* C15 ZrFe2 (space group Fd-3m): PBE magnetization M 1.0 μ_B/atom; vs expt.: saturation moment per atom 1.07 μB (C15)
* Sn3GeSe8 (space group P2/m): LDA (remark: doubtful: it includes the strain energy of another functional's geometry) configurational energy (P-3m1 ordering taken as zero) 1.063 meV per atom
* CsLiZnF4 (space group P4/mmm), at 6 GPa: PBE average electron effective mass 0.54 m_e
* cubic MnFeIn$_{4}$O$_{8}$ (manganese iron indium oxide) (space group F-43m), +1% isotropic strain within the (001) plane: MACE-MPA-0 (machine-learned potential) (remark: not the ground state) strain energy per atom 1.439 meV per atom, ⟨σ$_{∥}$⟩ (tension positive) 1.657 GPa
* VWSb2 (space group P-3m1): PBEsol (remark: doubtful: it includes the strain energy of another functional's geometry) formation enthalpy 0.4 eV/atom
* orthorhombic AuCuSn$_{2}$ intermetallic (space group Pnnm), -1% uniaxial deformation along [001]: CHGNet 0.3.0 (machine-learned potential) cell volume per atom 22 Å³/atom
* Ga3AlO6 (space group Cm): GFN1-xTB (tight binding) cell volume per atom 11 Å³/atom
* cubic perovskite strontium titanate: HSEsol calculated band gap 3.1 eV; vs expt.: band gap 3.1 eV (perovskite, indirect)
* monoclinic ZrPtAs$_{2}$Cl$_{2}$ (space group P2/m), at a pressure of 4.5 GPa: PBE+D3(BJ) calculated band gap 0.0 eV
* trigonal SrMn$_{2}$As$_{2}$ (strontium manganese arsenide) (space group P-3m1): PBEsol (remark: not the ground state) magnetization M 0.9 μ_B/atom
* 4H-silicon carbide, P63mc configuration 1 prior to optimization: TPSS (remark: doubtful: it includes the strain energy of another functional's geometry) relative energy vs. the R3m polymorph -0.01 meV per atom
* tetragonal ordered ZnS$_{0.4}$Se$_{0.6}$ (space group I-4m2): PBE formation enthalpy -0.7 eV/atom
* wurtzite zinc sulfide (space group P6$_{3}$mc), -2% isotropic strain within the (0001) plane: PET-OMat-S (machine-learned potential) strain energy per atom 7.540 meV per atom, ⟨σ$_{∥}$⟩ (tension positive) -3.023 GPa
* orthorhombic MgFe$_{11}$O$_{16}$ (magnesium iron oxide) (space group Pmm2): r2SCAN maximum atom-resolved spin moment 4.060 μB
* Ni2CuSn (space group Amm2): PBE lattice constant a 4.294 angstrom, unit-cell edge length b 5.360 angstrom, unit cell dimension c 9.350 angstrom, theoretical density 9.249 g/cm3, average nearest-neighbor distance 2.577 angstrom, d$_{min}$(Cu–first shell) 2.483 angstrom
* orthorhombic ordered Mg$_{0.25}$Cd$_{0.25}$Zn$_{0.5}$Se (space group Amm2): SevenNet-l3i5 (machine-learned potential) G$_{VRH}$ 11.61 GPa, Young's modulus (Voigt–Reuss–Hill average) 32.07 GPa
* trigonal NbSnC$_{2}$ (niobium tin carbide) (space group P-3m1): PBEsol theoretical density 6.829 g/cm3, average nearest-neighbor distance 2.104 angstrom, lattice constant a 3.642 angstrom, unit cell dimension c 9.975 angstrom, avg. NN distance at the Sn site (5 neighbors) 2.304 angstrom
* hexagonal ordered Sn$_{0.5}$Si$_{0.5}$C (space group P6$_{3}$mc), shear strain of +3% between the [1-100] and [0001] directions: PBE hole effective mass (harmonic mean over directions) 0.473 m_e, strain energy per atom 3.477 meV per atom, shear stress τ 2.759 GPa
* FePd3Cu3Al (space group P-4m2), +0.8% biaxial strain in the (001) plane: PBEsol magnetization M 0.5 μ_B/atom
* LaNi2Ge2 (space group I4/mmm), -0.5% uniaxial strain along [001]: PBEsol calculated band gap 0.0 eV; vs expt.: unstrained LaNi2Ge2 (I4/mmm): band gap 0 eV (a metal, no gap)
* In2PSb (space group P-4m2): SevenNet-l3i5 (machine-learned potential) G$_{VRH}$ 20.24 GPa, Young's modulus (Voigt–Reuss–Hill average) 52.70 GPa, elastic stiffness c11 72.17 GPa, elastic stiffness c12 24.29 GPa, elastic stiffness c13 34.39 GPa, elastic stiffness c33 69.13 GPa
* BiSbTe$_{3}$, atomically thin sheet, +1.5% in-plane uniaxial strain perpendicular to the shortest lattice vector, other dimensions fixed: HSE06@PBE ionisation energy 5.3 eV
* monoclinic Mn$_{3}$Cd$_{3}$O$_{8}$ (manganese cadmium oxide) (space group C2/m): LDA magnetization M 0.8 μ_B/atom
* trigonal InGaAlAs$_{3}$ (indium gallium aluminum arsenide) (space group P3m1): SevenNet-0 (machine-learned potential) (remark: without LO-TO splitting) top zone-centre optical mode 288 1/cm